| compound | space group | system | method | remark | result | experiment |
|---|---|---|---|---|---|---|
| BSi₂Ti₆ | P6̄2m | - | PBE | - | DOS near E_F (about ±0.4 eV) 0.720 states/eV per atom | - |
| InGaNAs | Pc | 2 + 2 superlattice | PBEsol | - | DOS near E_F (about ±0.4 eV) 0.170 states/eV per atom | - |
| TiTa2VC2 | Pm | - | r²SCAN | - | DOS near E_F (about ±0.4 eV) 0.417 states/eV per atom | - |
| ordered Sr₀.₅Ca₀.₅ | Pmmn | 2/2 SL | PBEsol | - | DOS near E_F (about ±0.4 eV) 1.204 states/eV per atom | - |
| BSi₂Ta₃Ti₃ | P31m | 2/2 SL | PBE | - | DOS near E_F (about ±0.4 eV) 0.607 states/eV per atom | - |
| As₂LaRh₂Y | Pmm2 | 2/2 SL | r²SCAN | - | DOS near E_F (about ±0.4 eV) 0.526 states/eV per atom | - |
| ordered TaMo₀.₅W₀.₅N₂ | P6̄m2 | 2/2 SL | PBEsol | - | DOS near E_F (about ±0.4 eV) 0.392 states/eV per atom | - |
| Al₂CuNi | P4/mmm | - | PBE | - | DOS near E_F (about ±0.4 eV) 0.240 states/eV per atom | - |
| TaW₃ | R3̄m | - | WC | - | DOS near E_F (about ±0.4 eV) 0.405 states/eV per atom | - |
| CN₂NbV₂ | Amm2 | - | LDA | - | DOS near E_F (about ±0.4 eV) 0.381 states/eV per atom | - |
| Al₂As₄GaTi | P4̄m2 | - | PBE | doubtful | DOS near E_F (about ±0.4 eV) 0.398 states/eV per atom; spin polarization near E_F 79.58 % | - |
| ordered TiMo₀.₅W₀.₅Se₄ | P6̄m2 | 1/1 SL | GFN1-xTB (tight binding) | doubtful: it relaxed to a cell whose proportions differ from the given one's by over 8% | DOS near E_F (about ±0.4 eV) 0.632 states/eV per atom | - |
| hcp Co | P63/mmc | - | WC | - | DOS near E_F (about ±0.4 eV) 1.001 states/eV per atom; spin polarization near E_F -40.91 %; largest local magnetic moment (spin contribution) 1.611 Bohr magnetons | ordered moment = 1.71 μB (powder, for Co) |
| antiperovskite CCdNi₃ | - | - | LAK | doubtful | DOS near E_F (about ±0.4 eV) 0.636 states/eV per atom | - |
| Pt4GeSi3 | Pm | - | PBE | - | DOS near E_F (about ±0.4 eV) 0.263 states/eV per atom | - |
| SSeTe₂VW | P3m1 | 1/1 SL | r²SCAN | - | DOS near E_F (about ±0.4 eV) 0.186 states/eV per atom; spin polarization near E_F -30.11 %; largest local magnetic moment (spin contribution) 1.053 Bohr magnetons | - |
| AuLiMg₂ | R3̄m | 4/4 SL | PBEsol | - | DOS near E_F (about ±0.4 eV) 0.323 states/eV per atom | - |
| NbMoS4 | P-6m2 | - | PBEsol | doubtful | DOS near E_F (about ±0.4 eV) 0.359 states/eV per atom | - |
| Al₂Fe₄VW | P4/mmm | 1/1 SL | PBE | doubtful | DOS near E_F (about ±0.4 eV) 0.573 states/eV per atom; spin polarization near E_F 41.29 % | - |
| CRu₃Zr | Pm3̄m | - | PBEsol | - | DOS near E_F (about ±0.4 eV) 0.351 states/eV per atom | - |
| Al₂CoCu | P2₁ | - | PBEsol | - | DOS near E_F (about ±0.4 eV) 0.398 states/eV per atom | - |
| CoNiSi4 | P4/mmm | - | rSCAN | - | DOS near E_F (about ±0.4 eV) 0.173 states/eV per atom | - |
| Co2NiPdSi3Ge | Pm | 2 + 2 superlattice | r²SCAN | - | DOS near E_F (about ±0.4 eV) 0.343 states/eV per atom | - |
| ordered ScTa₀.₅Nb₀.₅RuFe | Pma2 | 2/2 SL | LDA | - | DOS near E_F (about ±0.4 eV) 0.488 states/eV per atom | - |